According to DFT-r2SCAN, LiScSi2O6 clinopyroxene [P21/c] has a cell volume per atom of 11.0 Å^3/atom. When LiScSi2O6 (C2/c) is measured, the volume is 11.02 Å³/atom (diffraction). At the DFT-r2SCAN level, CoMnVN3 [Cc] shows a crystallographic density Dx of 5.12 g/cm3, a cohesive energy of the solid of 5.08 eV per atom and a Fermi-level density of states of 0.176 per eV per atom.